{"compound": "SrAu4P2", "space_group": "R-3m", "method": "HISS", "DOS within ~0.2 eV of E_F [states/eV per atom]": 0.100}
{"compound": "Mg2SnSiP4", "space_group": "I-4", "method": "DFT (PBEsol)", "second-order elastic constant C13 [GPa]": 56.90, "second-order elastic constant C33 [GPa]": 80.27, "second-order elastic constant C44 [GPa]": 41.89, "Poisson's ratio (Hill)": 0.313, "longitudinal sound speed in the polycrystalline material [km/s]": 6.028, "polycrystalline shear wave velocity [km/s]": 3.146}
{"compound": "CsKRbLaI6", "space_group": "R3", "method": "SevenNet-0 (machine-learned potential)", "B_0 [GPa]": 7}
{"compound": "ordered Cd0.25Zn0.75Te", "space_group": "Pmm2", "method": "DFT-LDA", "formation enthalpy [eV atom⁻¹]": -0.4}
{"compound": "Ba2Sr3Pd", "space_group": "Immm", "system": "-2.4% biaxial strain in the (001) plane", "method": "DFT (r2SCAN)", "DOS within ~0.2 eV of E_F [states/eV per atom]": 0.854, "E_strained − E_unstrained [meV atom⁻¹]": 5.744, "mean in-plane normal stress in the tension-positive convention [GPa]": -0.781}
{"compound": "half-Heusler MgAuSn", "space_group": "F-43m", "method": "DFT (r2SCAN)", "average volume per atom [A^3/atom]": 22, "measured": "volume 21.95 Å³/atom (diffraction)"}
{"compound": "MgCd2Zn2S5", "space_group": "Imm2", "method": "WC", "average volume per atom [A^3/atom]": 22}
{"compound": "NbIr7", "space_group": "Fm-3m", "method": "MACE-MPA-0 (machine-learned potential)", "average volume per atom [A^3/atom]": 15}
{"compound": "LuSbI6", "space_group": "C2", "system": "biaxially strained by +2% in the (001) plane", "method": "HSE06+D3(BJ)", "calculated minimum direct energy gap [eV]": 3.114, "E_strained − E_unstrained [meV atom⁻¹]": 3.486, "mean in-plane normal stress in the tension-positive convention [GPa]": 0.686}
{"compound": "NiAs-type IrSn", "system": "at p = 6 GPa", "method": "GAM", "average volume per atom [A^3/atom]": 19, "measured": "IrSn (P63/mmc) at ambient pressure: volume 19.05 Å³/atom (diffraction)"}
{"compound": "LaScSe2", "space_group": "P4/mmm", "method": "PET-OMat-S (machine-learned potential)", "average volume per atom [A^3/atom]": 25}
{"compound": "Y2Al2Se", "space_group": "R-3m", "method": "DFT (PBEsol)", "room-temperature resistivity [μΩ-cm]": 31}